Compound & Space group & Case & Method & Remark & Result & measured \\
\hline
Ba2GeS3 & C2/c, no. 15 & - & r2SCAN & - & ΔEf -1.62 eV per atom & - \\
Ba4RhP & C2/m, no. 12 & -0.8% biaxial strain in the (001) plane & r2SCAN & - & volume 47.8 Å³ per atom & - \\
BaMn2NP & Cmcm, no. 63 & - & PBEsol & not the ground state & volume 14.5 Å³ per atom & - \\
ZnWO4 & P2/c & +2% biaxial strain in the (010) plane, other dimensions held & HSE06 & - & calculated band gap Eg 4.46 eV & - \\
MgCd2Hg2Se5 & I-4m2, no. 119 & - & B3PW91 & - & calculated band gap Eg 1.18 eV & - \\
C8H20AuF6N4P & C2/m, no. 12 & at 2 GPa & r2SCAN+D3(BJ) & doubtful & conduction-band effective mass 1.66 m_0 & - \\
VZnGa & P63/mmc & at 1.5 GPa & HSE06 & - & magnetic moment per atom 0.76 μB/atom & - \\
TaPtS4 & P2/m, no. 10 & - & HSE06+D3(BJ) & - & D(E) averaged from about 0.2 eV below to about 0.2 eV above EF 0.429 states/eV per atom & - \\
ScCu2Zn & P4/mmm, no. 123 & - & PBEsol & - & C13 99.36 GPa; C33 150.5 GPa; C44 61.61 GPa; ν (Hill average) 0.336; aggregate compressional wave velocity VP 4.935 km/s; speed of sound (shear waves, polycrystal) 2.454 km/s & - \\
NpP (neptunium monophosphide) & P63/mmc, no. 194 & - & PBEsol & - & D(E) averaged from about 0.2 eV below to about 0.2 eV above EF 2.327 states/eV per atom; mean Fermi speed 1.007 10⁵ m/s; near-EF spin polarization 80.18 %; maximum local spin moment 3.221 μB & NpP (Fm-3m): ordered moment = 2.2 μB (for Np) \\
BaCaSbBr & R-3m, no. 166 & - & DD-r2SCANH & - & calculated lowest direct bandgap 3.189 eV & - \\
PtCo2CuRuAl5 & Cm, no. 8 & -3% uniaxial strain along [010] & PBEsol & - & D(E) averaged from about 0.2 eV below to about 0.2 eV above EF 0.560 states/eV per atom; strain energy per atom 8.298 meV atom⁻¹; axial stress under uniaxial loading (tensile positive) -6.142 GPa & - \\